First-principles data

- BaSi₂ [#191]: r²SCAN+rVV10 enthalpy of formation -0.42 eV per atom; vs expt.: BaSi2 (Pnma): formation enthalpy = -140 kJ/mol (powder, Knudsen effusion vapour pressures)
- Ge₃In₂O₁₈Te₃ [#150]: HSE density 6.04 g/cc
- La₂LiRu [#225]: r²SCAN+rVV10 enthalpy of formation -0.09 eV per atom
- (110)-oriented AgCd surface [#221]: r²SCAN work function Φ 4.40 eV
- B₃IrS₃ [#36]: GGA-PBEsol density 6.39 g/cc
- tetragonal BMo₂ [#140]: r²SCAN calculated band gap 0.00 eV; vs expt.: band gap = 0 eV (a metal, no gap)
- (011̄2)-oriented ordered SrZr₀.₂Ti₀.₈O₃ surface [#166]: band alignment in G0W0 (on r²SCAN's bands) G₀W₀ ionisation potential (IP) 6.85 eV, one-shot GW electron affinity at the most stable facet 2.96 eV
- Cu₃LaZn₂ [#191]: r²SCAN density 7.73 g/cc, E_hull (compound itself excluded from the hull) 35 meV per atom, E_coh 3.31 eV per atom, density of states at the Fermi energy 0.53 per eV per atom